wolframite-type gallium tantalate (P2/c) was studied in SevenNet-0 (machine-learned potential), where its compression modulus equals 185 GPa.
Within PET-MAD-S 1.6 (machine-learned potential), Sc6As4TeS (C2/m) is found to have a compression modulus of 80 GPa.
Within HSE06 hybrid DFT, Cu2CdGeSe2Te2 (Fmm2) is found to have a compression modulus of 53 GPa.
Within PET-MAD-S 1.6 (machine-learned potential), rhombohedral Ta₅W₃ (R32) is found to have a compression modulus of 191 GPa.
tetragonal YZr₄N₄ (I4/m) was studied in GGA-PBEsol, where its compression modulus equals 203 GPa.
tetragonal MoO₃ (molybdenum(VI) oxide) (P4/nmm) was studied in PET-OMat-S (machine-learned potential), where its compression modulus equals 84 GPa.
tetragonal Rh₂NiInC (P4/mmm) was studied in HSE06 hybrid DFT, where its compression modulus equals 229 GPa.
Within r2SCAN meta-GGA, orthorhombic TiRuPtSn (Imm2) is found to have a compression modulus of 208 GPa.
monoclinic FePtNi₄ (P2/m) was studied in r2SCAN meta-GGA, where its compression modulus equals 217 GPa.
Within PET-MAD-S 1.6 (machine-learned potential), orthorhombic Rh₆SnPb (Cmmm) is found to have a compression modulus of 192 GPa.
tetragonal YNiSiN (P4/nmm) was studied in MACE-MPA-0 (machine-learned potential), where its compression modulus equals 112 GPa.
Within PET-OMat-S (machine-learned potential), Y2Sc2Sb3Te (Cmmm) is found to have a compression modulus of 60 GPa.
Within MACE-MPA-0 (machine-learned potential), monoclinic PdAu₃Sn₆ (P2₁/c) is found to have a compression modulus of 57 GPa.
tetragonal Ti₂Ni₂AlBi (I4̄2d) was studied in MACE-MPA-0 (machine-learned potential), where its compression modulus equals 108 GPa.
Within PET-OMat-S (machine-learned potential), tetragonal FeRhNi₂ (P4/mmm) is found to have a compression modulus of 173 GPa.
Within MACE-MPA-0 (machine-learned potential), trigonal CdHg₂Zn₃Te₆ (P31m) is found to have a compression modulus of 39 GPa.
monoclinic Sc₂Pt₂Ga₃Al (Cm) was studied in SevenNet-0 (machine-learned potential), where its compression modulus equals 109 GPa.
Within DFT-LDA, tetragonal Ba₂SrSnO (P4/mmm) is found to have a compression modulus of 49 GPa.
Within r2SCAN meta-GGA, monoclinic Al₃GaP₂Sb₂ (Pm) is found to have a compression modulus of 68 GPa.
Within GGA-PBEsol, tetragonal TiMoCu (P4/nmm) is found to have a compression modulus of 188 GPa.
monoclinic SrWO₄ (strontium tungstate) (P2/c) was studied in PET-OMat-S+D3(BJ) (machine-learned potential), where its compression modulus equals 81 GPa. When SrWO4 (scheelite, I41/a) is measured, the bulk modulus is 63 GPa (powder, ADXRD in diamond-anvil cell).
Within HSE06 hybrid DFT, Nb4Co4Si3Ge (P-43m) is found to have a compression modulus of 216 GPa.
Within MACE-MPA-0 (machine-learned potential), Pb6Se5 (C2/m) is found to have a compression modulus of 28 GPa.
Within MACE-MPA-0 (machine-learned potential), tetragonal Ti₄RuPd (P4/mmm) is found to have a compression modulus of 168 GPa.
Within PET-OMat-S (machine-learned potential), Sc4IrCo2 (R-3m) is found to have a compression modulus of 99 GPa.
tetragonal Cs₂MgCl₄ (I4/mmm) was studied in DFT-LDA, where its compression modulus equals 28 GPa.
Ti4NiAg (P4/mmm) was studied in MACE-MPA-0 (machine-learned potential), where its compression modulus equals 135 GPa.
Lu2AuCu (Pmc21) was studied in PET-OMat-S (machine-learned potential), where its compression modulus equals 87 GPa.
Within SevenNet-0 (machine-learned potential), orthorhombic AgCu₂GaS₄ (Pmn2₁) is found to have a compression modulus of 69 GPa.
Within HSE06 hybrid DFT, MgBe3Po4 (P-43m) is found to have a compression modulus of 46 GPa.
Within GGA-PBEsol, Hf5Mn4Ru (P4/mmm) is found to have a compression modulus of 176 GPa.
Within rVV10, monoclinic Y₂OBr₂ (C2/m) is found to have a compression modulus of 34 GPa.